Calculated properties

Calculations on ordered CdS0.8Se0.2 [Imm2, no. 44] with PET-OMat-S (machine-learned potential) yield a volume of 26.9 Å³/atom. With PBEsol, we obtain for MoIn2SbO8 [Cmmm] (remark: not the ground state) a volume of 12.2 Å³/atom. With SevenNet-0 (machine-learned potential), we obtain for CaIn2S3O [Cm] a volume of 21.9 Å³/atom. With r2SCAN, we obtain for GaAuTi4C2 [P-6m2, no. 187] a volume of 13.7 Å³/atom. Calculations on orthorhombic lead(II) oxide with r2SCAN+rVV10 yield a volume of 19.2 Å³/atom. In experiments on it, the volume is 19.30 Å³/atom (diffraction). Calculations on PbMg2S3 [P-3m1, no. 164] with HSE06 yield a volume of 20.4 Å³/atom. With r2SCANh, we obtain for Sn4PbSeTe4 [I4mm, no. 107] (+2% biaxial strain in the (100) plane) a volume of 33.2 Å³/atom. Calculations on coesite (silica) [C2/c, no. 15] (-1% biaxial strain in the (010) plane) with r2SCAN yield a volume of 11.3 Å³/atom. When unstrained SiO2 (C2/c) is measured, the volume is 11.38 Å³/atom (diffraction). With GFN1-xTB (tight binding), we obtain for Al2GaAs3 [I-4m2, no. 119] (-1.2% biaxial strain in the (110) plane) a volume of 22.2 Å³/atom. With GFN1-xTB (tight binding), we obtain for rock-salt lead selenide [Fm-3m, no. 225] a volume of 26.0 Å³/atom. Experiment gives it a volume of 28.71 Å³/atom (diffraction). Calculations on TiAg2BeSe4 [I-4, no. 82] (at 2 GPa) with CAM-B3LYP yield a volume of 23.1 Å³/atom. With r2SCAN, we obtain for NiVBaP2 [I-4m2, no. 119] (-0.8% biaxial strain in the (110) plane) a volume of 19.3 Å³/atom.